Computed values

At the DFT-r2SCAN level, a neutral Mg antisite on the vanadium site in monoclinic MgV2O6 (magnesium metavanadate) (space group C2/m) (27-atom simulation cell) shows a net spin moment of the cell of 1 μB and a largest spin moment on one atom of 0.416 μB.
According to DFT-PBE, the (010) surface of orthorhombic Cu2GeSe3 (space group Imm2) (17.8 Å film) has a surface energy of 0.23 J/m².
At the LAK level, a Ta atom occupying a W lattice site in trigonal W2ReO9 (space group P-3m1) (doped with 25% tantalum) shows a density of states within about 0.4 eV of the Fermi level of 0.117 states/eV per atom.
According to rev-vdW-DF2, a neutral Tl monovacancy in tetragonal Tl4CdOCl4 (space group I4/mmm) (30-atom cell, μi = μi(pure element)) has a formation energy of 1.83 eV.
According to MACE-MPA-0 (machine-learned potential), the (010) surface plane of monoclinic In2GaAl2As5 (space group Cm) (film thickness 6.2 Å) has a surface energy of 0.54 J/m².
According to DFT-PBE, a (0001) film of MgAl2 (about 7 Å thick ({111} on the underlying cubic axes), with In for the outermost Al) has a density of states within about 0.2 eV of the Fermi level of 0.520 states/eV per atom.
According to PBE0@PBE, the (010) surface plane of orthorhombic NaNO2 (sodium nitrite) (space group Imm2) (film thickness 8.1 Å) has an ionization potential of 7.89 eV.
At the PET-OMat-S+D3(BJ) (machine-learned potential) level, a sheet of Ga3Se2S (space group Cm) (1 layer) shows a cleavage energy of 0.29 J/m².
According to DFT-PBE, a neutral Hf monovacancy in baddeleyite-type hafnia (24-atom simulation cell) has a computed widest gap near the Fermi level of 3.742 eV and a computed gap between filled and empty levels of 0.000 eV. Experimentally, undoped HfO2 (monoclinic, P21/c) has a band gap of 5.7 eV.
At the DFT-PBE level, Zr3TaSi2Ge2 (space group Fmmm) shows a formation energy of -0.45 eV per atom.
According to DFT (LDA), the neutral Ga self-interstitial in trigonal GaAlN2 (space group P3m1) (36-atom simulation cell) has a computed widest gap near the Fermi level of 1.333 eV and a computed gap between filled and empty levels of 0.089 eV.
According to DFT-PBEsol, CsCl-type rubidium bromide (space group Pm-3m) has a volume of 33.8 Å³ per atom. In experiments on RbBr (Fm-3m), the volume is 40.65 Å³/atom (diffraction).